Computed values

MACE-MPA-0 (machine-learned potential) run on GePt₄Si₃ in Pm, no. 6 finished: volume = 15.6 Å³ per atom
rVV10 run on AuB₂C₂Li in P3̄m1, no. 164 finished: volume = 10.8 Å³ per atom
GGA-PBEsol run on Pd2GeSi in Pmn21 finished: volume = 15.2 Å³ per atom
GGA-PBE run on GaAlNAs in P3m1 finished: volume = 17.2 Å³ per atom
MACE-MPA-0 (machine-learned potential) run on thallium lead iodide in Cmcm, no. 63 finished: volume = 43.8 Å³ per atom [measured: volume = 40.81 Å³/atom (diffraction)]
MACE-MPA-0 (machine-learned potential) run on CuAu-ordered AlAs₂Ga finished: volume = 23.6 Å³ per atom
PBE+D3 run on AlInP₂ in Pmc2₁, no. 26 finished: volume = 23.1 Å³ per atom
MACE-MPA-0 (machine-learned potential) run on C₄HfNbTa₂V₂ in Pc, no. 7, 2 + 2 superlattice finished: volume = 12.3 Å³ per atom
GGA-PBE run on PdPtGeSi in Pm, 1 + 1 superlattice finished: volume = 16.0 Å³ per atom
PET-OMat-S (machine-learned potential) run on rhombohedral trinickel diselenide in R32, no. 155 finished: volume = 15.2 Å³ per atom [measured: volume = 15.22 Å³/atom (diffraction)]
revPBE run on CdZnSe2 in P-4m2 finished: volume = 27.2 Å³ per atom
PET-OMAD-S (machine-learned potential) run on IrPd in P4/mmm, no. 123, 1 + 1 superlattice finished: volume = 14.2 Å³ per atom
MACE-MPA-0 (machine-learned potential) run on NaLiTaNbO6 in R3, 2 + 2 superlattice finished: volume = 11.8 Å³ per atom
PET-OMat-S (machine-learned potential) run on HfZrVN3 in P3m1 finished: volume = 11.0 Å³ per atom
SevenNet-0+D3(BJ) (machine-learned potential) run on BeBrCl in Ima2, no. 46, 1 + 1 superlattice finished: volume = 24.8 Å³ per atom
LDA run on fcc palladium finished: volume = 14.2 Å³ per atom [measured: volume = 14.75 Å³/atom (diffraction)]
GGA-PBEsol run on PdRh in P-3m1, 3 + 3 superlattice finished: volume = 14.0 Å³ per atom
PET-OMat-S (machine-learned potential) run on CrHf₂N₄Ti in P3̄m1, no. 164, 2 + 2 superlattice finished: volume = 10.9 Å³ per atom
SevenNet-0 (machine-learned potential) run on CuInNiSb in P2₁, no. 4, 2 + 2 superlattice finished: volume = 17.8 Å³ per atom
PET-MAD-S 1.6 (machine-learned potential) run on Ge₂HfTi in Amm2, no. 38 finished: volume = 17.1 Å³ per atom
PET-OMat-S (machine-learned potential) run on BiNa₂S₃SbTe in Cm, no. 8, 2 + 2 superlattice finished: volume = 26.5 Å³ per atom
GGA-PBEsol run on Ag₂NbO₆Ta in R32, no. 155, 2 + 2 superlattice finished: volume = 11.9 Å³ per atom
r²SCAN run on CuAu-ordered AsGa₂P finished: volume = 21.5 Å³ per atom
MACE-MPA-0 (machine-learned potential) run on copper aluminum oxide in P3m1, no. 156 finished: volume = 11.7 Å³ per atom [measured: CuAlO2 (R-3m): volume = 10.04 Å³/atom (diffraction)]
r²SCAN run on Hf4Pt2AlGa in Pmmm, 2 + 2 superlattice finished: volume = 17.9 Å³ per atom
GFN1-xTB (tight binding) run on Al₄As₄GaInP₂ in Pmm2, no. 25, 1 + 1 superlattice finished: volume = 22.4 Å³ per atom
PBE+D3(BJ) run on AlB₂InSb₄ in P4̄m2, no. 115, 2 + 2 superlattice finished: volume = 24.6 Å³ per atom
GGA-PBE run on AlSb in F-43m finished: volume = 30.3 Å³ per atom [measured: volume = 28.86 Å³/atom (diffraction)]
GFN1-xTB (tight binding) run on S₄Se₃TeW₄ in Pm, no. 6 (remark: doubtful: it relaxed to a cell whose proportions differ from the given one's by over 8%) finished: volume = 17.9 Å³ per atom
GGA-PBE run on TaNbC in P3m1 finished: volume = 14.0 Å³ per atom
GGA-PBEsol run on AlAsBN in P3m1, no. 156 finished: volume = 12.4 Å³ per atom
GGA-PBEsol run on AgNaTe in P4/nmm, no. 129 finished: volume = 24.8 Å³ per atom